Simulation summary

| Compound | Symmetry | System | observed | Method | Remark | Result |
|---|---|---|---|---|---|---|
| LaAsSb | P4/nmm | - | - | r²SCAN | - | V/N 27.8 Å³/atom |
| beta-zirconium nitride bromide | - | - | - | rev-vdW-DF2 | - | GH 23.42 GPa; E_VRH 60.94 GPa; c11 164.5 GPa; c12 70.95 GPa; c13 15.33 GPa |
| Sr2Au2Bi | P4/mbm | - | - | vdW-DF2 | doubtful: it includes the strain energy of another functional's geometry | energy per atom referenced to the Cmmm structure 26.83 meV atom⁻¹ |
| CrAsS2 | C2/m, #12 | - | - | GGA-PBEsol | doubtful: it relaxed to a cell whose proportions differ from the given one's by over 8% | bulk modulus 79 GPa |
| CsMnFeO6 | P-31m | - | - | BEEF-vdW | not the ground state; doubtful | magnetic moment per atom 0.43 μB/atom |
| TiIn2RbCl6 | R3, #146 | - | - | AM05 | - | magnetic moment per atom 0.10 μB/atom |
| SrCaMgPAs | Cmc21 | +3.6% biaxial strain in the (100) plane, other dimensions held | - | HSE | - | calculated electronic band gap 1.91 eV |
| gallium oxide | P63/mmc, #194 | - | Ga2O3 (beta, monoclinic, C2/m): band gap 4.85 eV | HSE | - | calculated electronic band gap 3.94 eV |
| AuCu3Pd | Cm, #8 | - | - | r2SCAN-L | - | DOS near EF (about ±0.2 eV) 0.319 states/eV per atom |
| C20H16Br2 | P-1, #2 | at 1.5 GPa | - | HSE06+D3 | - | maximum first-shell bond length around hydrogen 1.084 Å; volumetric change -10.10 % |
| B4P3As | Amm2 | on the lattice of B4P3Sb | - | GFN1-xTB (tight binding) | - | Debye characteristic temperature from elastic data 827.8 K |
| AlIr6Zn5 | Immm, #71 | - | - | r²SCAN | - | DOS near EF (about ±0.4 eV) 0.658 states/eV per atom |
| Ti2VSSe5 | P3m1 | on the lattice of Hf2VSSe5 | - | rev-vdW-DF2 | - | magnetic moment per atom 0.12 μB/atom |
| TlGeP | P3m1, #156 | - | - | HSE | - | DOS near EF (about ±0.2 eV) 0.011 states/eV per atom |
| PbSnGe4Si10 | Amm2, #38 | (010)-plane biaxial strain: +0.75% | - | r2SCANh | - | calculated min. direct gap 1.026 eV |
| Fe2In3 | P-3m1 | - | - | r²SCAN | - | heat of formation 0.12 eV/atom |
| Ba3SiS | Imma | - | - | GGA-PBEsol | - | GH 10.19 GPa; E_VRH 27.39 GPa; Poisson's ratio from the Hill-averaged bulk and shear moduli 0.344; longitudinal wave velocity of the polycrystalline aggregate 3.251 km s⁻¹; shear sound speed (polycrystalline) 1.585 km s⁻¹ |
| Sn2PbTe3 | Immm, #71 | - | - | GGA-PBEsol | doubtful: the gap is so narrow that the bands may be crossed or inverted | calculated electronic band gap 0.04 eV |
| chlorogermane | Cmc21, #36 | at 1 GPa | - | MACE-MPA-0+D3(BJ) (machine-learned potential) | - | V/N 15.7 Å³/atom |
| TaYN2O | P4mm, #99 | - | TaYN2O (alloy, Pnma): band gap 2.1 eV (diffuse reflectance) | HSE12 | - | calculated min. direct gap 2.929 eV |
| Pd2NiLa3Mg3 | P-62m, #189 | - | - | PET-OMat-S (machine-learned potential) | - | bulk modulus 57 GPa |
| Cs2InBiBr6 | Fm-3m | -1% biaxial strain in the (001) plane | - | r²SCAN | - | electron effective mass 0.14 m_0 |
| Hg9ZnMg2S6Te6 | Cm, #8 | - | - | r²SCAN | - | V/N 29.7 Å³/atom |
| Ag5Cu3 | Amm2 | -1.6% uniaxial strain along [010] | - | GGA-PBEsol | doubtful | E(ε) − E(0) 1.379 meV atom⁻¹ |
| ordered Si0.5Ge0.2Sn0.3 | Imm2, #44 | - | - | PET-MAD-S 1.6 (machine-learned potential) | - | GH 37.18 GPa; E_VRH 93.89 GPa; Poisson's ratio from the Hill-averaged bulk and shear moduli 0.263; HV (empirical estimate) 5.614 GPa; longitudinal wave velocity of the polycrystalline aggregate 5.186 km s⁻¹; shear sound speed (polycrystalline) 2.942 km s⁻¹ |
| ordered Ga0.875Al0.125Se0.625S0.375 | P3m1, #156 | at 1 GPa | - | HSE06+D3 | - | V/N 23.0 Å³/atom |
| BiSc4Te3 | Pmmm, #47 | using the Sc4BiSe3 cell parameters | - | GGA-PBEsol | - | DOS near EF (about ±0.2 eV) 0.522 states/eV per atom |
| Zr2TiS6 | P-31m | P-31m order with 67% unlike pairs | - | rev-vdW-DF2 | - | V/N 21.2 Å³/atom |
| neptunium disilicide | C2/c, #15 | (010)-plane biaxial strain: +3% | - | PET-OMat-S (machine-learned potential) | - | E(ε) − E(0) 21.39 meV atom⁻¹; average of the two in-plane principal stresses (tension taken as positive) 5.755 GPa |
| PtSnTiTe6 | Cm, #8 | (010)-plane biaxial strain: -1.2% | - | rev-vdW-DF2 | - | calculated electronic band gap 0.00 eV |
| As4GeS8 | F-43m, #216 | at 4.5 GPa | - | HSE | - | calculated electronic band gap 1.47 eV |
| BiAg2PO6 | C2/m, #12 | - | - | GGA-PBEsol | - | V/N 13.8 Å³/atom |